First-principles data

BaSrZrSnO6 [I4/mmm]
functional: r²SCAN
remark: doubtful
harmonic average of the effective mass of holes over crystal directions: 1.373 m_0

TiGeSi2N4O2 [P1]
functional: r²SCAN+D3(BJ)-ATM
enthalpy of mixing ΔH_mix from the P21 end members GeSiN2O and TiSiN2O: 14.81 meV atom⁻¹

rutile TiO2 [P42/mnm], (110) surface, 12.9 Å film
functional: GGA-PBE
computed lowest direct bandgap: 2.087 eV
experimental value: bulk TiO2 (rutile, P42/mnm): smallest direct gap = 3.2 eV

In2GaP3 [No. 156], neutral antisite Ga on the P sublattice (next to 1 Ga and 3 In), supercell size: 24 atoms, reference: pure elements
functional: GGA-PBE
remark: doubtful: it includes the strain energy of another functional's geometry
formation enthalpy: 2.02 eV

PdNi [No. 166], In atom occupying a Pd lattice site, dopant: In, 12.5%
functional: GGA-PBEsol
remark: doubtful
net spin magnetic moment per cell: 6.418 μ_B

W2MoSi6 [No. 21], (001) face, 6.6 Å thick film
functional: r²SCAN+rVV10
γ_surf: 2.44 J m⁻²

InGaO3 [No. 161]
functional: GGA-PBE
volume per atom: 11.5 Å^3/atom
experimental value: InGaO3 (P63/mmc): volume = 11.42 Å³/atom (diffraction)

ordered Mg0.2Hg0.8S [No. 160]
functional: GGA-PBE
computed Eg: 0.00 eV

Fe2Ni, (10-10) film, approx. thickness: 10 Å, orientation: {211} (parent cubic basis)
functional: DFT-LDA
work function Φ: 4.55 eV

ordered WS1.5Se0.5 [No. 8], sheet, number of layers: 1
functional: rev-vdW-DF2
remark: doubtful
ionization energy: 5.35 eV

BaZn2As2 [No. 62], (010) face, 6.3 Å thick film
functional: revPBE+D3(BJ)
electron affinity: 3.25 eV

3R-ZnIn2S4, neutral antisite In on the Zn sublattice, supercell size: 28 atoms, reference: pure elements
functional: DFT-LDA
remark: doubtful: it includes the strain energy of another functional's geometry
formation enthalpy: -0.14 eV

Bi2Sb2S3Te3 [No. 8], (010) face, 8.3 Å thick film
functional: HSE
computed lowest direct bandgap: 1.641 eV

Li2TaNbO6 [No. 146]
functional: r²SCAN
harmonic average of the effective mass of holes over crystal directions: 1.748 m_0

HfZrNbN3 [No. 156]
functional: SevenNet-0 (machine-learned potential)
wavenumber of the lowest-lying optical phonon at the Brillouin zone centre (negative if imaginary): 90.90 cm^-1

Ba3Sr3GaBiO2 [No. 115]
functional: SevenNet-l3i5 (machine-learned potential)
GH: 13.72 GPa
Hill Young's modulus EH: 35.55 GPa
highest phonon frequency at q = 0 for the cell used in the calculation: 235.1 cm^-1
ν_VRH: 0.296
longitudinal sound speed in the polycrystalline material: 3.011 km s⁻¹
isotropic aggregate VS: 1.622 km s⁻¹